Compound, Symmetry, Theory, Remark, Total magnetic moment per atom [Bohr magnetons per atom], expt.
CdTi2O5, "Cmcm, #63", DFT-r2SCAN, -, 0.00, -
LiCuSe, P63/mmc, HSE06+D3, -, 0.00, -
NaTlS2, P63/mmc, DFT-r2SCAN, -, 0.00, -
tavorite-type Fe(SO4)(OH), "C2/c, #15", r2SCAN+U+rVV10, -, 0.00, -
cubic perovskite CsMgCl3, "Pm-3m, #221", r2SCAN0, -, 0.00, -
Li2ScNbSn2, "P-3m1, #164", DFT-r2SCAN, -, 0.00, -
K2CuSb, Cmcm, DFT-PBE, -, 0.00, -
Li5NiN2, P-3m1, DFT-PBE, -, 0.12, -
NaO3, Imm2, r2SCAN+rVV10, -, 0.00, -
HfSCl, "Pmmn, #59", HSE06+D3, -, 0.00, -
HfTi3Al2, P-6m2, DFT-r2SCAN, -, 0.00, -
KFeI4, "P-1, #2", r2SCAN+rVV10, -, 0.00, -
Sc3B2N4, "Immm, #71", DFT-r2SCAN, -, 0.00, -
CsAgCuF6, "C2/c, #15", DFT-r2SCAN, -, 0.00, -
Cs2NbSCl5, I4mm, r2SCANh, -, 0.00, -
MnP9F2, "P-3m1, #164", r2SCAN+rVV10, the magnetic order is undecided, 0.42, -
LaPd2Al3, P6/mmm, DFT-PBEsol, -, 0.00, -
Cs2Sr3I8, "R-3m, #166", DFT-r2SCAN, -, 0.00, -
LiTiO2, "C2, #5", DFT-r2SCAN, -, 0.00, -
TlAgZn3Te5, "P1, #1", r2SCAN+rVV10, -, 0.00, -
TiTc2Ge, "Fm-3m, #225", DFT-r2SCAN, -, 0.05, -
Ag2CdI4, "I-4, #82", DFT-PBE, -, 0.00, -
β-Cu2As2O7, -, DFT-r2SCAN, -, 0.00, -
CsScS2, P63/mmc, r2SCAN+rVV10, -, 0.00, -
BaSi3, "I4/mmm, #139", DFT-PBE, -, 0.00, -
BaCd(N3)4, "I-42m, #121", DFT-r2SCAN, -, 0.00, -
MnCrVO5, "C2/c, #15", PBE+U, -, 0.25, -
RbTe, "P-62m, #189", r2SCAN+rVV10, -, 0.00, -
MnNb4S8, "P63/mmc, #194", DFT-r2SCAN, -, 0.29, "net moment 0.323 μB/atom (at 2 K, by magnetometry, on a single crystal)"
PtSe, "P42/mmc, #131", r2SCAN+rVV10, -, 0.00, -
NaFe2O3, Pc, r2SCAN+U, -, 0.00, -
RbFeZnAs2, "I-4m2, #119", r2SCAN+rVV10, -, 0.00, -